| Crystal | Symmetry | System | experiment | Functional | Remark | Longitudinal sound speed in the polycrystalline material [km/s] | Polycrystalline transverse sound velocity [km/s] | Θ_D (elastic) [K] |
|---|---|---|---|---|---|---|---|---|
| mercuric phosphide | Pn-3m, cubic | - | - | SevenNet-0 (machine-learned potential) | - | 2.555 | 0.548 | 62.35 |
| cubic perovskite CsCaF3 | Pm-3m | - | - | PET-OMat-S (machine-learned potential) | - | 4.575 | 2.611 | 322.4 |
| Co2CrSi | Fm-3m | - | - | PET-OMat-S (machine-learned potential) | - | 6.662 | 3.331 | 497.3 |
| PbGaCr6 | Pm-3, cubic | - | - | PET-OMat-S (machine-learned potential) | - | 5.206 | 2.702 | 379.7 |
| rock-salt LaO | Fm-3m | - | Debye temperature 305 K (polycrystal, calorimetric, normal-state heat capacity) | PET-MAD-S 1.6 (machine-learned potential) | - | 5.114 | 2.887 | 371.3 |
| HfV | Pm-3m, cubic | - | - | CHGNet 0.3.0 (machine-learned potential) | not the ground state | 4.196 | 1.344 | 174.3 |
| SrCa3 | Pm-3m, cubic | - | - | GGA-PBEsol | - | 3.518 | 1.797 | 170.7 |
| purple plague (gold dialuminide) | Fm-3m, cubic | - | Debye temperature 192 K (from 197Au recoil-free fraction, Mössbauer recoil-free fraction) | CHGNet 0.3.0 (machine-learned potential) | - | 3.860 | 0.801 | 103.0 |
| AlGaCo | F-43m, cubic | - | - | SevenNet-l3i5 (machine-learned potential) | - | 4.996 | 2.179 | 295.8 |
| antiperovskite PbSr3O | - | - | - | GGA-PBEsol | doubtful | 3.945 | 2.429 | 266.3 |
| Na8SeS3 | Pm-3m, cubic | - | - | PET-OMat-S (machine-learned potential) | - | 4.514 | 2.644 | 301.0 |
| elemental iron | Fm-3m, cubic | - | Fe (Im-3m): longitudinal speed of sound 5950 m/s (polycrystal, electrolytic), transverse speed of sound 3.26 km/s; Fe (phase not stated): Debye temperature 467 K (calorimetric, approximate high-temperature limit) | PET-OMat-S (machine-learned potential) | - | 5.169 | 3.331 | 499.9 |
| cesium strontium iodide | Pm-3m, cubic | - | - | PET-OMat-S (machine-learned potential) | - | 2.318 | 1.189 | 104.7 |
| GaSb | F-43m | on the lattice of InSb | unstrained GaSb (zincblende, F-43m): Debye temperature 266 K (300 K) | GGA-PBEsol | doubtful | 3.265 | 2.225 | 222.3 |
| PbMgO3 | Pm-3m, cubic | - | - | MACE-MPA-0 (machine-learned potential) | - | 5.493 | 2.782 | 380.3 |
| rock-salt VN | Fm-3m | on the lattice of TiN | unstrained VN (NaCl type, Fm-3m): Debye temperature 527 K (298 K, diffraction, X-ray Debye-Waller factors) | r²SCAN | doubtful | 6.351 | 2.731 | 433.4 |